First-principles data

According to SevenNet-l3i5 (machine-learned potential), the ruthenium nickel germanide RuNiGe4 (R-3m) (remark: without LO-TO splitting) has a highest optical phonon frequency at Γ of 237 1/cm. At the r2SCAN level, hexagonal close-packed Li (remark: without LO-TO splitting) shows a highest optical phonon frequency at Γ of 324 1/cm. At the CHGNet 0.3.0 (machine-learned potential) level, CuPt-type In0.5Ga0.5As (remark: without LO-TO splitting) shows a highest optical phonon frequency at Γ of 151 1/cm. At the PBEsol level, the Au-Cu-Sn compound AuCuSn2 (P-3m1) (-3.6% uniaxial strain along [0001]) (remark: without LO-TO splitting) shows a highest optical phonon frequency at Γ of 255 1/cm. According to PET-OMat-S (machine-learned potential), the yttrium indium nitride Y3In2N5 (R-3m) (remark: without LO-TO splitting) has a highest optical phonon frequency at Γ of 558 1/cm. At the PBEsol level, the yttrium aluminum oxide YAlO3 (R32) (+1.2% uniaxial strain along [1-100]) (remark: without LO-TO splitting) shows a highest optical phonon frequency at Γ of 691 1/cm. In the lab, SiO2 (P3121) shows a highest zone-centre phonon of 1157 cm⁻¹ (1.5 K, infrared reflectivity fit). According to PET-OMAD-S (machine-learned potential), α-quartz SiO2 (P3121) (remark: without LO-TO splitting) has a highest optical phonon frequency at Γ of 1125 1/cm. At the Stillinger-Weber (force field) level, ordered Cd0.6Hg0.4S0.4Te0.6 (Cm) (remark: without LO-TO splitting) shows a highest optical phonon frequency at Γ of 344 1/cm. At the SevenNet-0 (machine-learned potential) level, HfZr4C2O3 (R-3m) (remark: without LO-TO splitting) shows a highest optical phonon frequency at Γ of 481 1/cm. At the SevenNet-0 (machine-learned potential) level, the strontium hafnium tin oxide Sr2HfSnO6 (I4/m) (remark: without LO-TO splitting) shows a highest optical phonon frequency at Γ of 751 1/cm. At the PBE level, TaW2 (Fmmm) (-1.2% biaxial strain in the (001) plane) (remark: without LO-TO splitting) shows a highest optical phonon frequency at Γ of 188 1/cm. At the PBEsol level, the yttrium scandium indium nitride YSc2InN4 (I-4m2) (+1.5% biaxial strain in the (001) plane) (remark: without LO-TO splitting) shows a highest optical phonon frequency at Γ of 534 1/cm. At the rSCAN level, a 2D sheet of gallium selenide GaSe (remark: without LO-TO splitting) shows a highest optical phonon frequency at Γ of 315 1/cm. When C (Fd-3m) is measured, the highest zone-centre phonon is 1332 cm⁻¹ (diamond, single crystal, Raman). At the LDA level, C (Fd-3m) (remark: without LO-TO splitting) shows a highest optical phonon frequency at Γ of 1323 1/cm. According to PET-MAD-S 1.6 (machine-learned potential), the vanadium molybdenum selenide VMoSe5 (I4mm) (remark: without LO-TO splitting) has a highest optical phonon frequency at Γ of 287 1/cm. At the LDA level, ordered Ba0.5Sr0.5HfO3 (Fm-3m) (remark: without LO-TO splitting) shows a highest optical phonon frequency at Γ of 866 1/cm. At the PBE level, hcp Re (P63/mmc) (+0.8% uniaxial strain along [1-100]) (remark: without LO-TO splitting) shows a highest optical phonon frequency at Γ of 114 1/cm. At the PBEsol level, the cesium copper bromide CsCu2Br3 (Cmcm) (remark: without LO-TO splitting) shows a highest optical phonon frequency at Γ of 189 1/cm. According to PET-MAD-S 1.6+D3(BJ) (machine-learned potential), CdI2-type HfSe2 (remark: without LO-TO splitting) has a highest optical phonon frequency at Γ of 230 1/cm. According to MACE-MPA-0 (machine-learned potential), Cu6B2C3O3 (Pmm2) (remark: without LO-TO splitting) has a highest optical phonon frequency at Γ of 1641 1/cm. According to PBE, ordered Cs0.5Li1.5O (P-3m1) (remark: without LO-TO splitting) has a highest optical phonon frequency at Γ of 858 1/cm. According to PBEsol, the Hf-Ir compound HfIr3 (Pm-3m) (remark: without LO-TO splitting) has a highest optical phonon frequency at Γ of 179 1/cm. At the PBEsol level, ordered Zr0.5Ti0.5N (P4/mmm) (-0.8% biaxial strain in the (001) plane) (remark: without LO-TO splitting) shows a highest optical phonon frequency at Γ of 605 1/cm. According to EAM (force field), the Ni-Ag-Pt compound NiAgPt2 (P4/mmm) (remark: without LO-TO splitting) has a highest optical phonon frequency at Γ of 219 1/cm. At the PET-OMat-S (machine-learned potential) level, the Fe-Mn-Pd-Ni compound Fe2MnPdNi4 (Pmmm) (remark: not the ground state; without LO-TO splitting) shows a highest optical phonon frequency at Γ of 274 1/cm. At the PBEsol level, Sn3CGe2 (P3m1) (remark: without LO-TO splitting) shows a highest optical phonon frequency at Γ of 525 1/cm. According to PBEsol, Pb2SnSe3 (Immm) (remark: without LO-TO splitting) has a highest optical phonon frequency at Γ of 134 1/cm. At the PBE level, Zn2SeS (P-4m2) (remark: without LO-TO splitting) shows a highest optical phonon frequency at Γ of 295 1/cm. At the rigid-ion Morse (force field) level, ordered Sn0.5Ge0.5O2 (Cmmm) (+1.5% uniaxial strain along [100], other dimensions held) (remark: without LO-TO splitting) shows a highest optical phonon frequency at Γ of 897 1/cm. At the MACE-MPA-0 (machine-learned potential) level, Na3Ag3P2 (Pmmm) (remark: without LO-TO splitting) shows a highest optical phonon frequency at Γ of 455 1/cm. According to PBE+D3, antifluorite Mg2Pb (remark: without LO-TO splitting) has a highest optical phonon frequency at Γ of 201 1/cm. At the PET-OMat-S (machine-learned potential) level, the Ti-Ag-In compound Ti2AgIn (P4mm) (+2% uniaxial strain along [100]) (remark: without LO-TO splitting) shows a highest optical phonon frequency at Γ of 271 1/cm.